Simulation summary

LDA run on TaW7N8 [Fmm2, #42] finished: volume = 10.0 Å³ per atom
PBE run on Pt2Fe3 [C2/m, #12], cell parameters taken from Mn2Fe3 finished: density of states at the Fermi level = 1.125 states/eV per atom, spin polarisation near the Fermi level = 27.70 %, largest spin moment on one atom = 2.302 μB
MACE-MPA-0 (machine-learned potential) run on ordered Ta0.5Nb0.5 [Cmmm, #65] finished: volume = 18.3 Å³ per atom
PBEsol run on In3Ga3P2As4 [Pm, #6] finished: volume = 24.5 Å³ per atom
PBE+U run on V7BiO12 [Cm, #8] finished: lattice constant a = 10.72 Å, lattice constant b = 7.713 Å, lattice constant c = 7.558 Å, β of the conventional cell = 134.3 °
LDA run on Fe6GaSb [P-6m2, #187], opposite spins on successive (0001) layers finished: net moment = 0.04 μB per atom
LDA run on HfSiO4 [I-4m2, #119] finished: mean electron mass = 1.62 electron masses
GW (G0W0 from PBE) run on rutile HfO2, +0.8% isotropic strain within the (001) plane finished: calculated smallest direct gap = 5.703 eV [measured: unstrained HfO2 (phase not stated): smallest direct gap = 5.9 eV]
PBE run on Sm2YCdZn4 [R-3m] finished: density of states within about 0.2 eV of the Fermi level = 1.855 states/eV per atom, spin polarisation near the Fermi level = 69.74 %, largest spin moment on one atom = 5.578 μB
SevenNet-0 (machine-learned potential) run on CaPd5 [P6/mmm], -1.6% biaxial strain in the (0001) plane finished: lowest optical phonon at the zone centre (negative if imaginary) = -30.40 cm⁻¹
SCAN run on La3YSc4O12 [Im-3m] (remark: doubtful: it includes the strain energy of another functional's geometry) finished: energy of formation = -3.66 eV per atom
PBE run on Rb2PtS2 [Immm, #71], uniaxially strained by -3.6% along [100], zero transverse strain (remark: without LO-TO splitting) finished: top optical phonon = 342 cm⁻¹
HSE06@PBE run on ordered Mo0.75W0.25S2, two-dimensional structure, +3.2% equibiaxial in-plane strain finished: ionization potential = 5.86 eV
PBE run on Zr5CuPb3 [P63/mcm], -0.5% biaxial strain in the (0001) plane finished: density of states within about 0.4 eV of the Fermi level = 0.785 states/eV per atom, energy relative to the unstrained cell = 0.778 meV/atom, mean in-plane stress, positive in tension = -1.206 GPa
LDA run on AsSbSe2Te [P2/m, #10] finished: calculated band gap = 0.00 eV
PBEsol run on SnS2 [I-42d] finished: lowest optical phonon at the zone centre (negative if imaginary) = 63.43 cm⁻¹
PBE run on InGaNSb [R3m, #160], +2.4% isotropic strain within the (0001) plane (remark: doubtful) finished: mean Fermi velocity = 4.120 10⁵ m/s
PBE run on AgInAu2Sn [P3m1, #156], -1.2% isotropic strain within the (10-10) plane finished: volume = 22.5 Å³ per atom
RPBE run on PtCuAl [F-43m, #216] finished: density of states within about 0.2 eV of the Fermi level = 0.430 states/eV per atom, mean Fermi velocity = 8.721 10⁵ m/s
mBJ run on PbSi4C5 [R3m] finished: hole mass (harmonic mean over directions) = 0.617 m_e
SevenNet-0 (machine-learned potential) run on YAgAs2 [P4/nmm, #129] finished: energy of formation = -0.77 eV per atom
PBEsol run on La2YAlO6 [C2/m, #12] finished: hole mass (harmonic mean over directions) = 1.354 m_e
PET-MAD-S 1.6 (machine-learned potential) run on ordered Hf0.25Zr0.75C [P4/mmm, #123], +0.5% isotropic strain within the (001) plane finished: energy relative to the unstrained cell = 1.003 meV/atom, mean in-plane stress, positive in tension = 2.458 GPa
RPBE run on NbW3Se8, two-dimensional structure, cell parameters taken from NbW3S8 finished: work function = 5.12 eV
HSE06@PBE run on polar orthorhombic ZrO2 finished: calculated band gap = 5.93 eV [measured: ZrO2 (P21/c): band gap = 5.5 eV]
PBEsol run on HfZr2TiO8 [Pm, #6], -2.4% isotropic strain within the (001) plane finished: longest distance from Zr to its first shell of neighbours = 2.234 Å, strain normal to the (001) plane = 2.124 %
HSE06@PBE run on Ba4MgZnAs4 [I222, #23], -2.25% isotropic strain within the (001) plane (remark: doubtful: the step to a band edge, which was taken from another method's bands, may not hold here) finished: calculated smallest direct gap = 1.364 eV
B3LYP run on HfSSe [P2/m], +1.5% biaxial strain in the (100) plane finished: calculated band gap = 1.76 eV
PBEsol run on B2 CoGa finished: density = 9.319 g/cm³, mean distance to the nearest neighbour = 2.460 Å, lattice constant a = 2.841 Å, mean distance from the Co site to its 12 nearest neighbours = 2.587 Å [measured: a = 2.88 Å (CsCl type)]
r2SCAN run on MnS [Cmc2_1, #36] finished: bulk modulus = 60 GPa [measured: MnS (alabandite, Fm-3m): bulk modulus = 81 GPa (XRD under pressure)]
PBEsol run on B27 TiSi, under uniaxial strain of +1% in the [010] direction finished: lattice constant a = 6.423 Å, lattice constant b = 3.659 Å, lattice constant c = 4.958 Å, density = 4.330 g/cm³, mean distance to the nearest neighbour = 2.473 Å, shortest distance from Si to its first shell of neighbours = 2.401 Å [measured: TiSi (Pnma): a = 6.55, b = 3.64, c = 4.99 Å (published cell of synthetic TiSi, on the paper's own axes); unstrained TiSi (orthorhombic, Pnma): density = 4.34 g/cm³ (printed as specific gravity)]
PBEsol run on hexagonal-diamond Ge [P6_3/mmc, #194], under uniaxial strain of -1% in the [11-20] direction finished: mean transverse strain = 0.205 %